DFT (LDA) gives Y3PdAg2 [P4/mmm] a cell volume per atom of 21.4 A^3/atom.
WC predicts that Ba1 Ge4 Pd2 Si2 Sr1 [Amm2] has a cell volume per atom of 20.1 A^3/atom.
hybrid DFT (HSE06) predicts that Cu1 Ni1 Sb2 Sr2 [P-6m2] (biaxial ε∥ = -1.2%, (0001) plane) has a cell volume per atom of 25.4 A^3/atom.
MS-PBEl predicts that Al1 Li5 O4 [P2/m] has a cell volume per atom of 7.9 A^3/atom. Experimentally, Al1 Li5 O4 (Pmmn) has a volume of 9.36 Å³/atom (diffraction).
DFT (r2SCAN) gives LaYPt2B2N2 [P4mm] a cell volume per atom of 13.8 A^3/atom.
rVV10 gives Se3 Ta1 Te1 W1 [P3m1] a cell volume per atom of 23.4 A^3/atom.
DFT (r2SCAN) predicts that FeRuRh10 [C2/m] (remark: not the ground state) has a cell volume per atom of 13.6 A^3/atom.
DFT (r2SCAN) predicts that ordered Ge0.625Sn0.375 [P-4m2] has a cell volume per atom of 27.3 A^3/atom.
HSEsol gives Fe1 Si2 [Fm-3m] (biaxial ε∥ = -0.5%, (111) plane) a cell volume per atom of 12.3 A^3/atom. When unstrained Fe1 Si2 (P4/mmm) is measured, the volume is 12.47 Å³/atom (diffraction).
DFT-PBEsol gives Ga1 In1 N5 Sc3 [Imm2] a cell volume per atom of 11.1 A^3/atom.
DFT (LDA) predicts that Mg1 Pb2 Te4 Zn1 [R3m] has a cell volume per atom of 35.7 A^3/atom.
PET-OMat-S (machine-learned potential) predicts that NbVAg8 [Cmmm] has a cell volume per atom of 17.4 A^3/atom.
DFT-PBEsol gives Ca1 Co2 Si2 [I4/mmm] (biaxial ε∥ = +1.2%, (001) plane) a cell volume per atom of 14.7 A^3/atom.
rVV10 gives MgSnS2 [P63mc] a cell volume per atom of 25.7 A^3/atom.
DFT-PBEsol gives Mo1 P2 [Cmc21] (-1.5% [100] uniaxial strain) a cell volume per atom of 14.2 A^3/atom.
r²SCAN+SOC gives N3 O1 Ti4 [Cmmm] a cell volume per atom of 9.6 A^3/atom.
DFT-PBEsol predicts that In3BN3P [P3m1] has a cell volume per atom of 14.7 A^3/atom.
r²SCAN+rVV10 predicts that ordered Hf0.2Zr0.8Se2 [P-3m1] (+3% [11-20] uniaxial strain) has a cell volume per atom of 26.0 A^3/atom.
DFT (r2SCAN) gives O1 Sb2 Sr4 [I4mm] (+1% [001] uniaxial strain) a cell volume per atom of 30.9 A^3/atom.
hybrid DFT (HSE06) predicts that Cr3 Ta4 [P6/mmm] has a cell volume per atom of 15.2 A^3/atom.
CHGNet 0.3.0 (machine-learned potential) predicts that GaAlN2 [R3m] has a cell volume per atom of 11.2 A^3/atom.
hybrid DFT (HSE06) predicts that CdSiPBi [I212121] has a cell volume per atom of 26.6 A^3/atom.
hybrid DFT (HSE06) predicts that Ba3 O4 Pt1 [I4/mmm] (biaxial ε∥ = -0.5%, (001) plane) has a cell volume per atom of 18.0 A^3/atom.
rSCAN predicts that Al2 B6 Zn1 [P6/mmm] has a cell volume per atom of 8.6 A^3/atom.
DFT (r2SCAN) predicts that Cu3 O1 [P-31m] has a cell volume per atom of 10.7 A^3/atom.
DFT-PBEsol predicts that SnGe3Si2N8 [R-3m] has a cell volume per atom of 9.9 A^3/atom.
rigid-ion Morse (force field) predicts that Ba3 Ca4 O7 [Immm] has a cell volume per atom of 16.6 A^3/atom.
HISS predicts that Ge6 Pb2 Si1 Sn7 [Pm] has a cell volume per atom of 29.3 A^3/atom.
DFT-PBEsol gives Ge1 O4 Pb1 [Pnc2] a cell volume per atom of 11.5 A^3/atom.
rVV10 predicts that GeTiS2Se2 [P3m1] has a cell volume per atom of 21.7 A^3/atom.
DFT-PBEsol gives TaNbAsP3 [Cm] a cell volume per atom of 16.1 A^3/atom.
DFT-PBEsol predicts that BaSiF [R-3m] has a cell volume per atom of 22.2 A^3/atom.